First-principles data

Formula	Symmetry	System	Functional	Remark	Result	experimental value
AlNi2PtSc4	R-3m	(0001) biaxial strain, ε = -0.5%	SG4	-	near-Fermi-level density of states (DOS, window half-width ≈ 0.2 eV) 0.689 states/eV per atom; strain energy Es 0.536 meV/atom; mean in-plane stress σ∥ (positive = tensile) -1.002 GPa	-
Ti5Ag3	P4/mmm	-	r²SCAN	doubtful	largest atomic spin magnetic moment 0.979 Bohr magnetons	-
Mn6ZnSn	Pm	at 4 GPa	GGA-PBEsol	-	near-Fermi-level density of states (DOS, window half-width ≈ 0.2 eV) 1.127 states/eV per atom; spin polarization near EF -11.97 %; largest atomic spin magnetic moment 2.180 Bohr magnetons	-
Au3Co	I4/mmm	-	HISS	not the ground state	near-Fermi-level density of states (DOS, window half-width ≈ 0.2 eV) 0.281 states/eV per atom; spin polarization near EF -21.32 %; largest atomic spin magnetic moment 2.632 Bohr magnetons	-
SnHgCu2S4	I-42m	-	PET-OMat-S (machine-learned potential)	-	average volume per atom 21.9 Å³ per atom	-
CoNbScSi2	C2/m	-	r²SCAN	-	E_form -0.74 eV atom⁻¹	-
Be2CuScTe4	I-42m	on the lattice of Be2CuGaTe4	HSE	-	theoretical bandgap energy 1.99 eV	-
potassium tetrafluoromanganate(II) (K2MnF4)	Fmmm	same cell size and shape as Rb2MnF4	GGA-PBEsol	-	mean nearest-neighbour distance 2.303 Å; avg. NN distance at the K site (9 neighbors) 2.925 Å	-
BaFBr	P4/nmm	on the lattice of BaFCl	TPSS	-	hole effective mass (harmonic mean over directions) 1.016 m₀	-
Ca2LaIn9	I4/mmm	I4/mmm order with 56% unlike pairs	GGA-PBEsol	-	average volume per atom 25.3 Å³ per atom	-
WCuO3F2	P2_1/m	under 8 GPa	r²SCAN	-	a-axis lattice constant 3.651 Å; lattice parameter b 9.220 Å; unit-cell edge length c 5.139 Å; theoretical density 6.723 g/cm³; mean nearest-neighbour distance 1.844 Å; shortest center-to-vertex distance in the O coordination polyhedron 1.756 Å	WCuO3F2 (P21/m): a = 5.223, b = 9.599, c = 3.67 Å (cell quoted from ICSD 60759, on the paper's own axes)
Pt2Ni3Al5	P4/mmm	-	RPA@r²SCAN	-	E_form -0.74 eV atom⁻¹	-
C8H26B2N4	P-1	-	rVV10	-	theoretical smallest direct gap 3.896 eV	-
AlIrNbLi	F-43m	-	GGA-PBEsol	-	average volume per atom 14.3 Å³ per atom	-
C2H6Cd	P2_1/c	+6.75% shear deformation between [010] and [100]	r²SCAN+D3(BJ)	doubtful	me* 1.04 m₀	-
SrGe2Te3	P-3m1	-	GGA-PBEsol	-	average volume per atom 29.1 Å³ per atom	-
C18H12CuS12	P-1	-	HSE06+D3(BJ)	-	average volume per atom 12.2 Å³ per atom	volume = 12.90 Å³/atom (293 K, diffraction)
lead pyrotantalate (Pb2Ta2O7)	C2/m	-	M05-2X	-	theoretical smallest direct gap 7.152 eV	-
AlAg6Ni	P4/mmm	-	GGA-PBEsol	-	average volume per atom 15.6 Å³ per atom	-
Al2Mo	I4/mmm	-	r²SCAN	-	near-Fermi-level density of states (DOS, window half-width ≈ 0.2 eV) 0.877 states/eV per atom; mean Fermi velocity ⟨vF⟩ 3.206 10⁵ m/s	-
Zr2TaC2	C2/c	-	PET-OMat-S (machine-learned potential)	-	average volume per atom 14.8 Å³ per atom	-
AlAg5Zn2	I4/mmm	-	RPA@r²SCAN	-	E_form -0.04 eV atom⁻¹	-
Pd2Pt7	P-31m	-	GGA-PBEsol	-	average volume per atom 14.9 Å³ per atom	-
NiAs-type CrS	P63/mmc	on the lattice of TiS	r²SCAN+SOC	-	net magnetic moment μ 1.80 μB per atom	-
C26H12Se8	P-1	same cell size and shape as C26H12S8	mBEEF	-	theoretical bandgap energy 1.28 eV	-
LiSnNO	Pmmn	-	GGA-PBEsol	-	theoretical density 6.053 g/cm³; mean nearest-neighbour distance 2.149 Å; a-axis lattice constant 3.149 Å; lattice parameter b 4.303 Å; unit-cell edge length c 6.303 Å; avg. NN distance at the Sn site (6 neighbors) 2.165 Å	-
ordered Cd0.2Hg0.8S0.4Se0.6	Imm2	-	PET-MAD-S 1.6 (machine-learned potential)	without LO-TO splitting	highest optical phonon frequency at Γ 237 cm⁻¹	-
CrRbSe2	R-3m	-	PET-OMat-S (machine-learned potential)	-	B0 44 GPa	-
Zr3TaSe8	P2/m	-	OFR2	-	theoretical bandgap energy 0.00 eV	-
ordered HfIn0.8Al0.2	P4/mmm	-	GGA-PBEsol	-	near-Fermi-level density of states (DOS, window half-width ≈ 0.2 eV) 0.717 states/eV per atom	-
beta2-UNa2F6	-	-	HISS	-	net magnetic moment μ 0.22 μB per atom	-
Hf3S5Se	R3	-	rMS-RPBEl	-	hole effective mass (harmonic mean over directions) 0.778 m₀	-